DFT results

[rSCAN] Nb3Ru (Pm-3n) (remark: doubtful: it includes the strain energy of another functional's geometry): total energy with respect to the P4/mmm structure = 0.30 meV per atom
[PET-MAD-S 1.6 (machine-learned potential)] RbO2Cl (Cmcm, No. 63): mean atomic volume = 19.8 Å^3/atom
[PET-OMAD-S (machine-learned potential)] Ta2NbW5 (Pmm2): arithmetic mean of the Voigt and Reuss shear moduli = 99.78 GPa, Young's modulus (Voigt–Reuss–Hill average) = 264.2 GPa, polycrystalline Poisson's ratio ν (Hill average) = 0.324, speed of sound (longitudinal, polycrystalline) = 4.726 km s⁻¹, polycrystalline transverse sound velocity = 2.413 km s⁻¹, elastic Debye temperature θ_D = 315.2 K
[r²SCAN-L] CaPdGa2Ge (I4mm): mean atomic volume = 19.2 Å^3/atom
[PBEsol] ordered Cd0.5Zn0.5AlInO4 (Cm, No. 8): arithmetic mean of the Voigt and Reuss shear moduli = 40.84 GPa, Young's modulus (Voigt–Reuss–Hill average) = 112.9 GPa, highest Gamma-point phonon wavenumber of the calculated cell = 706.4 cm^-1, E_mix (ref. CdZnIn4O8 and CdZnAl4O8, both R3m) = 71.59 meV per atom, polycrystalline Poisson's ratio ν (Hill average) = 0.382, speed of sound (longitudinal, polycrystalline) = 5.968 km s⁻¹
[HSE06] lithium triniobate (Cm, No. 8): theoretical VBM–CBM gap = 3.83 eV [measured: LiNb3O8 (P21/c): band gap = 3.71 eV (powder, diffuse reflectance)]
[optB86b-vdW] ordered Hg0.25Zn0.75Se (P-43m, No. 215): lowest zone-center optical phonon frequency (negative if imaginary) = 32.17 cm^-1
[GW (G0W0@HSE06)] α-silver gallate, ε_[11-20] = -1%, uniaxial: theoretical VBM–CBM gap = 2.42 eV [measured: unstrained AgGaO2 (α, R-3m): band gap = 2.4 eV]
[SOGGA] In2GaAsPSb (Cm, No. 8), under +3.38% shear between [100] and [010] (remark: without LO-TO splitting): ω_max(Γ) = 341 cm^-1
[r2SCAN] PtAu (R-3m, No. 166): lattice constant a = 2.828 Å, unit-cell edge length c = 14.12 Å, ρ_calc = 19.97 g/cm³, nearest-neighbor distance averaged over all atoms = 2.828 Å, minimum pair distance r_min around Au sites = 2.828 Å
[HSE06] BaLuPd2P2 (P-3m1), on the lattice of BaLaPd2P2: theoretical VBM–CBM gap = 0.00 eV
[PBEsol] trimagnesium dinitride (R-3c, No. 167), ε_[0001] = -1%, uniaxial: E_strained − E_unstrained = 0.690 meV per atom, σ_uniaxial (tensile > 0) = -1.754 GPa